We ran PBE on bcc tantalum and found that its density of states at the Fermi level is 1.303 states/eV per atom and its mean Fermi velocity is 6.119 10⁵ m/s.

When Sn4S7Se (space group R3m, #160) (+1.2% biaxial strain in the (0001) plane) is calculated with PBEsol (remark: doubtful), the hole mass (harmonic mean over directions) is 0.790 m_e.

We ran PBE+U on Eu2SnBi3 (space group P63/mmc, #194) and found that its volume is 34.5 Å³ per atom.

We ran PBEsol on Co2Ni2Cu (space group R-3m, #166) and found that its magnetic moment is 0.88 μB per atom.

We ran HSE06@PBE on Al2PAs (space group P3m1) (+3.6% biaxial strain in the (0001) plane, other dimensions held) and found that its theoretical smallest direct gap is 2.091 eV.

We ran HSEsol on LaNbO4 (space group P-4m2) (on the lattice of YNbO4) and found that its theoretical smallest direct gap is 2.546 eV. Measurements on unstrained LaNbO4 (monoclinic fergusonite, C2/c) find a band gap of 4.35 eV (powder, UV-vis diffuse reflectance).

When NbCrN2 (space group P-6m2, #187) is calculated with PBEsol, the density of states within about 0.2 eV of the Fermi level is 0.687 states/eV per atom, the mean Fermi velocity is 2.496 10⁵ m/s, the spin polarisation near the Fermi level is 21.33 % and the largest spin moment on one atom is 0.380 μB.

We ran PBEsol on ZrMoN2 (space group P-6m2, #187) (+1.5% biaxial strain in the (0001) plane) and found that its density of states within about 0.2 eV of the Fermi level is 0.284 states/eV per atom, its mean Fermi velocity is 2.253 10⁵ m/s, its energy relative to the unstrained cell is 8.090 meV/atom and its mean in-plane stress, positive in tension is 8.397 GPa.

We ran PBE+U on CdCoMnO4 (space group Pmmn, #59) and found that its theoretical gap between filled and empty bands at the mesh's k-points, which can be wider than the band gap (0 if under 0.1 eV) is 0.00 eV.

We ran HSE06 on zinc-blende InP (space group F-43m) and found that its theoretical smallest direct gap is 1.488 eV. When it is measured, the band gap is 1.35 eV (cubic (-43m)).

We ran PET-OMat-S (machine-learned potential) on MgCoO2 (space group Pmc21, #26) (remark: not the ground state) and found that its lowest optical phonon at the zone centre (negative if imaginary) is 98.48 cm⁻¹.

We ran PBEsol on calcium hexaboride (space group Pm-3m, #221) (on the lattice of LaB6) and found that its shear modulus (Hill average) is 83.71 GPa, its Young's modulus (Hill average) is 212.1 GPa, its elastic constant C11 is 438.3 GPa, its elastic constant C12 is 8.22 GPa, its elastic constant C44 is 39.00 GPa and its Poisson's ratio (Hill average) is 0.267. Experiment gives unstrained CaB6 (Pm-3m) a Young's modulus of 451.11 GPa (293 K).

We ran AM05 on TaNbRu2 (space group P4/mmm, #123) (-3.6% biaxial strain in the (001) plane) and found that its lowest optical phonon at the zone centre (negative if imaginary) is 97.69 cm⁻¹.

When GeSiO4 (space group Cmmm, #65) (-1.2% uniaxial strain along [001]) is calculated with MACE-MPA-0 (machine-learned potential), the energy relative to the unstrained cell is 1.964 meV/atom and the uniaxial stress, positive in tension is -5.963 GPa.

We ran PBEsol on BaFe2P2 (space group I4/mmm, #139) and found that its density of states within about 0.2 eV of the Fermi level is 0.502 states/eV per atom, its Drude plasma energy (mean over directions) is 3.008 eV, its Drude plasma energy (in the basal plane) is 3.257 eV, its Drude plasma energy (along c) is 2.437 eV, its resistivity times mean free path, ρλ (mean over directions) is 19.50 10⁻¹⁶ Ω m² and its resistivity times mean free path, ρλ (in the basal plane) is 17.03 10⁻¹⁶ Ω m².

When lithium bismuthate (space group R-3c, #167) is calculated with MACE-MPA-0 (machine-learned potential), the shear modulus (Hill average) is 50.52 GPa, the Young's modulus (Hill average) is 130.6 GPa, the elastic constant C11 is 180.1 GPa, the elastic constant C12 is 76.57 GPa, the elastic constant C13 is 70.43 GPa and the elastic constant C33 is 153.0 GPa.